Simulation summary

With GGA-PBEsol, we obtain for Ag2CuAl (P3m1) an atomic volume of 15.1 Å^3/atom.

In experiments on Al (Fm-3m), the volume is 16.60 Å³/atom (diffraction). Calculations on aluminum (Al) with RPBE yield an atomic volume of 16.4 Å^3/atom.

As measured, Tl (P63/mmc) at ambient pressure has a volume of 28.57 Å³/atom (297 K, diffraction). Calculations on alpha-thallium (at 0.5 GPa) with r²SCAN yield an atomic volume of 29.8 Å^3/atom.

Calculations on MgZn2O3 (I4/mmm, tetragonal) with GGA-PBEsol yield an atomic volume of 9.6 Å^3/atom.